compound  space group  system  theory  remark  volume [Å³ per atom]  experimental value
rhombohedral ordered BaGa₀.₅Al₀.₅  R3m  -  PET-OMat-S (machine-learned potential)  -  41.0  -
hexagonal strontium dichloride  P6₃/mmc  -  HSE06+D3  -  25.0  SrCl2 (Fm-3m): volume 28.23 Å³/atom (diffraction)
Mg2HgZnS4  Cm  -1.5% biaxial strain in the (010) plane  GGA-PBEsol  -  22.0  -
monoclinic Ba₂GaSe₄  P2₁/c  -  r²SCAN  -  31.1  -
niobium metal  -  -  MS1  -  17.8  volume 18.56 Å³/atom (diffraction)
rhombohedral Ag₆SeO₆  R3̄  -  PET-OMat-S (machine-learned potential)  -  14.5  -
tetragonal Ti₅Te₄  I4/m  at 1 GPa  PET-OMAD-S (machine-learned potential)  -  20.5  Ti5Te4 (I4/m) at ambient pressure: volume 21.65 Å³/atom (diffraction)
rhombohedral Ga₃Al₄P₆As  R3m  -  MACE-MPA-0 (machine-learned potential)  -  21.2  -
orthorhombic CoPtNiSi₃  Pmm2  -  r²SCAN  -  13.5  -
W5Al2CN2  R-3m  -  r²SCAN  -  12.3  -
monoclinic SrAg₂IrF₈  P2/m  -  r²SCAN  -  14.5  -
rhombohedral ordered IrPSe₀.₇₅S₀.₂₅  R3  -  SCAN  -  15.8  -
21H-carborundum  -  +1% biaxial strain in the (0001) plane  r²SCAN+D3(BJ)  -  10.4  unstrained SiC (27-layer polytype, R3m): volume 10.34 Å³/atom (diffraction)
rhombohedral BaPdC₂O₆  R3̄m  -  MACE-MPA-0 (machine-learned potential)  -  14.0  -
monoclinic SiH₂F₂  C2/c  -  PET-MAD-S 1.6+D3(BJ) (machine-learned potential)  -  12.7  -
triclinic ordered Ag₂Si₀.₅Ge₀.₅S₃  P1  +2% uniaxial strain along [100]  GGA-PBEsol  -  21.1  -
orthorhombic MnNi₅Ga₆  Immm  +2% biaxial strain in the (001) plane  r²SCAN  not the ground state; doubtful: it relaxed to a cell whose proportions differ from the given one's by over 8%  12.5  -
orthorhombic CrOs₃  Pmmn  -  r²SCAN  -  13.4  -
Zr4BN3  Pm-3m  at 6 GPa  PET-OMat-S (machine-learned potential)  -  12.3  -
monoclinic MgGa  C2/m  -  r²SCAN  -  18.9  MgGa (I41/a): volume 19.16 Å³/atom (diffraction)
monoclinic Sr₆AsP₂At₃  C2/m  C2/m order with 67% unlike pairs  r²SCAN  -  36.5  -
tetragonal Ca₂FePbO₆  I4/m  -  GGA-PBEsol  not the ground state  12.0  -
orthorhombic Fe₂Au₅Si  Pbam  -  BEEF-vdW  not the ground state  16.8  -
rhombohedral C₄Cl₃CoO₄Ge  R3  at 1.5 GPa  SevenNet-l3i5+D3(BJ) (machine-learned potential)  -  16.8  -